Calculated properties

Task: estimate the r²SCAN result for Ba₂OTe (P4/nmm, #129).
Answer: volume 32.3 Å³ per atom
In experiments on it, the volume is 31.49 Å³/atom (200 K, diffraction).

Q: What does rMS-RPBEl give for ScCuSi (P6₃/mmc, #194)?
A: The calculated band gap is 0.00 eV.

Q: What does r²SCAN give for Ir₂Co₃Ni₃ (Pmm2, #25) (1/1 superlattice)?
A: The energy of formation is 0.00 eV per atom.

Q: What does r²SCAN give for Pt₃Rh₃Mg₄In₂ (Pmma, #51) (2/2 superlattice)?
A: The mean distance from Pt to its 8 nearest neighbours is 2.748 Å.

Q: What does revM11 give for post-perovskite MgGeO3 (Cmcm)?
A: The calculated band gap is 10.71 eV.
Experimentally, MgGeO3 (Pbca) has an optical gap of 5.68 eV (polycrystal, 295 K, diffuse reflectance).

Q: What does HSE06+D3(BJ) give for ordered Ta₀.₅Nb₀.₅S₂ (R3m, #160) (1/1 superlattice)?
A: The elastic constant C33 is 81.29 GPa, the elastic constant C44 is 27.00 GPa and the Poisson's ratio (Hill average) is 0.199.

Q: What does SevenNet-0 (machine-learned potential) give for A15 V₃Sn?
A: The energy of formation is -0.06 eV per atom.
Experiment gives it a formation enthalpy of -66.9 kJ/mol (cubic, 298 K).

Task: estimate the GGA-PBEsol result for Y₂Ir₂AlGa₂ (Cm, #8).
Answer: energy of formation -0.81 eV per atom

Q: What does MS0 give for LiPdAu (P4̄m2, #115) (2/2 superlattice)?
A: The energy of formation is -0.35 eV per atom.

Q: What does LAK give for ordered Hf₀.₅Zr₀.₅Te₀.₅Se₀.₅ (Pm, #6) (1/1 superlattice) (remark: doubtful: it includes the strain energy of another functional's geometry)?
A: The energy of formation is -0.89 eV per atom.

Task: estimate the HSE result for NiPdB (P4/nbm, #125) (2/2 superlattice).
Answer: density of states within about 0.4 eV of the Fermi level 0.322 states/eV per atom

Task: estimate the GGA-PBEsol result for Zr₃Ta₃AlIr (R3, #146) (1/1 superlattice).
Answer: calculated band gap 0.00 eV

Task: estimate the r²SCAN result for ZnCdC2N4 (P-3m1) (3 + 3 superlattice).
Answer: median energy of the optical transitions 7.382 eV

Task: estimate the GAM result for NdCo₂In (Pmma, #51).
Answer: net moment 1.58 μB per atom

Q: What does DFT-LDA give for Mn₂CoRhZn₄ (P4/mmm, #123) (1/1 superlattice) (remark: doubtful: it includes the strain energy of another functional's geometry)?
A: The energy of formation is 0.00 eV per atom.

Q: What does MACE-MPA-0 (machine-learned potential) give for Sc₆Ru₄FeCo (P4/mmm, #123) (2/2 superlattice)?
A: The energy of formation is -0.43 eV per atom.